## Nb₅Ge₃ [I4/mcm]
PBEsol results
atomic volume: 16.3 Å3/atom

## Ba₄Sb₂O [I4mm]
an optimally tuned hybrid with spin-orbit coupling results
calculated band gap E_g: 1.24 eV

## TiNb₃O₄ [Pm3̄n]
r2SCAN results
volumetric mass density: 6.67 g/cm^3
E_hull (compound itself excluded from the hull): 6 meV atom⁻¹
crystal binding energy relative to isolated atoms: 6.79 eV per atom
electronic density of states at the Fermi level N(E_F): 0.30 per eV per atom

## Ga₁₅RhON₁₅ [Cm]
r2SCAN results
atomic volume: 11.6 Å3/atom

## ScPt₄In [Amm2], interstitial hydrogen (Hᵢ)
r2SCAN results
E_b of one added H atom: -0.34 eV
effective volume of one added hydrogen atom: 3.7 Å^3
difference in total cell magnetic moment (with minus without one interstitial H atom): 0.00 μB

## Be₂Si₃CN₄ [Cmc2₁]
HSE06 results
calculated band gap E_g: 4.36 eV

## Li₄Ho₃ScTe₈ [P3m1]
r2SCAN+rVV10 results
shear modulus of elasticity: 10 GPa
modulus of elasticity: 27 GPa

## PtAg₂ [Immm]
r2SCAN+rVV10 results
calculated band gap E_g: 0.00 eV

## CuAg₃Au₃Ga₂ [P6̄2m]
r2SCAN results
shear modulus of elasticity: 31 GPa
modulus of elasticity: 86 GPa

## Hf2CuBeAl2 [C2/m]
r2SCAN results
bulk modulus K: 132 GPa

## Ga₃O₃(PO₄) [R3m]
HSE06 results
calculated E_g^dir: 5.43 eV
calculated E_g (with SOC): 5.43 eV

## MgMo₂O₇ [P2₁/c], (001) slab
r2SCAN results
surface energy σ: 0.21 J m-2

## Rh₃Sn [Pm3̄m], (110) slab
r2SCAN results
surface energy σ: 1.77 J m-2

## Hf₄Ta₂Sn₃C₄ [P6₃/mmc], (0001) slab
r2SCAN results
surface energy σ: 0.39 J m-2

## GeO₂ [Pbca]
r2SCAN results
heat of formation: -1.75 eV per atom
measured: GeO2 (phase not stated): formation enthalpy -551 kJ/mol (298 K)

## Ag₂Ga₂AlO₅(OH) [P2₁/m]
r2SCAN results
bulk modulus K: 148 GPa

## Ti₃Cu₂O [P4₁32], (110) slab
r2SCAN results
r²SCAN adsorption energy of H₂O: -1.16 eV
r²SCAN adsorption energy of NH₃: -1.24 eV
r2SCAN adsorption energy difference (H₂O minus NH₃): 0.090 eV

## HfO₂ [Pbca], (101) slab
r2SCAN results
surface energy σ: 1.58 J m-2

## Mg₂Ni₃Al₂ [I4/mmm]
r2SCAN results
bulk modulus K: 98 GPa

## molybdenite (MoS₂) [P6₃/mmc]
r2SCAN+D4 results
atomic volume: 18.2 Å3/atom
measured: volume 17.86 Å³/atom (diffraction)

## Ca₃Hf₅O₃N₅ [P4/mmm]
r2SCAN results
bulk modulus K: 195 GPa

## epsilon-Fe2N-type W₂C
r2SCAN results
calculated band gap E_g: 0.00 eV
measured: W2C (orthorhombic, Pbcn): band gap 0 eV (metallic, no gap)

## Ba₄Ru₃O₁₀ [Cmce]
r2SCAN results
shear modulus of elasticity: 49 GPa
modulus of elasticity: 127 GPa

## ε-NiIn, (101̄0) slab, slab: large
RPBE results
RPBE adsorption energy of H: -0.26 eV

## Rb₇CaSbTe₃ [Immm]
r2SCAN+rVV10 results
volumetric mass density: 3.26 g/cm^3
E_hull (compound itself excluded from the hull): 66 meV atom⁻¹
crystal binding energy relative to isolated atoms: 2.60 eV per atom

## HfZr₂ [Cmcm], (310) slab
r2SCAN results
work function φ: 3.75 eV

## Ba₁₂SrO₆(O₂)₇ [I4/mmm]
HSE06 results
calculated band gap E_g: 2.86 eV

## Ba₄Sb₂Te [I4̄2d]
r2SCANh results
net magnetization: 0.00 Bohr magnetons per atom

## Zn₂Mn₆Sb₁₆O₃₃ [P1]
r2SCAN+U results
net magnetization: 0.00 Bohr magnetons per atom

## Ti₆InGa [Pm3̄]
r2SCAN results
atomic volume: 17.2 Å3/atom

## In₃Al₁₁O₁₈ [R32]
HSE06 results
calculated E_g^dir: 1.16 eV

## In₄SeS₅ [Pmmn]
r2SCAN+rVV10 results
net magnetization: 0.00 Bohr magnetons per atom